{"formula": "TbCuSb2 (terbium copper antimonide)", "sg": "P4/nmm", "xc": "r2SCAN meta-GGA", "electronic density of states at the Fermi level N(EF) [per eV per atom]": 0.30}
{"formula": "Ba2Ge (barium germanide)", "sg": "Pnma", "xc": "r2SCAN meta-GGA", "C44 [GPa]": 9.9, "C55 [GPa]": 13.7, "C66 [GPa]": 18.1}
{"formula": "TbZn3As3 (terbium zinc arsenide)", "sg": "P63/mmc", "xc": "r2SCAN meta-GGA", "m*_DOS (electrons) [mₑ]": 1.8, "effective density of states at the conduction band edge at 300 K [cm⁻³]": 6.1e+19, "splitting between the lowest and second-lowest conduction bands [eV]": 0.00, "effective mass of a hole (m*h) [mₑ]": 0.38, "mdh* [mₑ]": 0.64, "effective density of states for holes at T = 300 K [cm⁻³]": 1.3e+19}
{"formula": "Al2CrO5", "sg": "C2/c", "xc": "r²SCAN+U", "bulk modulus B [GPa]": 231}
{"formula": "Ca5Ag4Sn intermetallic", "sg": "P4/mmm", "xc": "r2SCAN meta-GGA", "density of states at the Fermi energy including spin-orbit interaction [per eV per atom]": 0.64}
{"formula": "LaTe2", "sg": "Immm", "xc": "r²SCAN+rVV10", "theoretical min. direct gap (incl. SOC) [eV]": 0.29}
{"formula": "NiO", "sg": "Fm-3m", "xc": "r2SCAN meta-GGA", "mean Ni spin moment together with the spin it induces in its surroundings [μB]": 1.84}
{"formula": "La5Ir2Pt2 intermetallic", "sg": "Cmce", "xc": "r2SCAN meta-GGA", "unscreened Drude ħω_p [eV]": 2.27, "lowest of the three principal unscreened plasma energies [eV]": 1.66, "position of the lowest plasmon resonance [eV]": 11.39, "localized surface plasmon resonance quality factor −ε1/ε2 at 633 nm": 0.13, "absorptance averaged over the solar spectrum in the opaque limit [%]": 42, "daylight transmittance of a 10 nm film [%]": 27}
{"formula": "LaMg9Ni3", "sg": "C2/m", "xc": "r2SCAN meta-GGA", "real permittivity ε′ at 633 nm": -6.8, "imaginary part of the relative permittivity at 633 nm": 21}
{"formula": "Y2Co3NiGe4 (yttrium cobalt nickel germanide)", "sg": "P-4m2", "xc": "r2SCAN meta-GGA", "average Bader charge of Y [e]": 1.75, "average Bader charge of Co [e]": -0.49, "average Bader charge of Ni [e]": -0.40, "average Bader charge of Ge [e]": -0.41}
{"formula": "AsBa6Bi2N", "sg": "P21/c", "xc": "r²SCAN+rVV10", "bulk modulus of elasticity [GPa]": 32.3}
{"formula": "InCr4S8 (indium chromium sulfide)", "sg": "F-43m", "xc": "r²SCAN + SOC", "orbital moment of Cr for a-axis magnetisation [μB]": -0.027}
{"formula": "Na2PbPuI8", "sg": "P2/m", "xc": "r²SCAN+U", "cell volume per atom [Å³ per atom]": 42.9}
{"formula": "CLa2N2O2", "sg": "P-3m1", "xc": "r2SCAN meta-GGA", "basal-plane hole effective mass [mₑ]": 16, "mh* along c [mₑ]": 0.88}
{"formula": "Tl3CoBr6 (thallium cobalt bromide)", "sg": "Cmc21", "xc": "r²SCAN+U+rVV10", "net magnetic moment μ [μB/atom]": 0.23}
{"formula": "K3Sc3ZrSe8 (potassium scandium zirconium selenide)", "sg": "R-3m", "xc": "r²SCAN+rVV10", "E_above_hull [meV/atom]": 1, "cohesive energy (E_coh) [eV atom⁻¹]": 4.70, "volumetric mass density [g cm⁻³]": 3.99}
{"formula": "NdNi4Si (neodymium nickel silicide)", "sg": "Cmmm", "xc": "r2SCAN meta-GGA", "elastic shear modulus [GPa]": 67.9, "modulus of elasticity in tension [GPa]": 178, "Poisson coefficient": 0.31, "volumetric mass density [g cm⁻³]": 8.16, "bulk modulus of elasticity [GPa]": 158, "universal anisotropy": 0.23}
{"formula": "BaAu2In", "sg": "Pnma", "xc": "r2SCAN meta-GGA", "electronic density of states at the Fermi level N(EF) [per eV per atom]": 0.30}
{"formula": "Sr3Sc2O5Se", "sg": "P4/mmm", "xc": "r2SCAN meta-GGA", "effective mass of electrons in the (001) plane [mₑ]": 0.91, "electron m* (∥ c) [mₑ]": 0.41}
{"formula": "P3RhSi3", "sg": "P21", "xc": "r2SCAN meta-GGA", "m*_DOS (electrons) [mₑ]": 1.9, "effective density of states at the conduction band edge at 300 K [cm⁻³]": 6.5e+19, "splitting between the lowest and second-lowest conduction bands [eV]": 0.00, "effective mass of a hole (m*h) [mₑ]": 0.76, "mdh* [mₑ]": 2.2, "effective density of states for holes at T = 300 K [cm⁻³]": 8.2e+19}
{"formula": "Ag2As3", "sg": "C2/m", "xc": "r2SCAN meta-GGA", "theoretical Eg (direct) [eV]": 0.80}
{"formula": "LiBaHgF6 (lithium barium mercury fluoride)", "sg": "P312", "xc": "r2SCAN meta-GGA", "on-site magnetic moment m_Hg [μB]": 0.30, "on-site magnetic moment m_F [μB]": 0.12}
{"formula": "FrNaBr2 (francium sodium bromide)", "sg": "P4/nmm", "xc": "r²SCAN+rVV10", "E_f [eV atom⁻¹]": -1.85}
{"formula": "BaSe3 (barium selenide)", "sg": "P21212", "xc": "r²SCAN+rVV10", "theoretical Eg (direct) [eV]": 0.83, "measured": "BaSe3 (P-421m): smallest direct gap 1.7 eV (powder, optical absorption edge)"}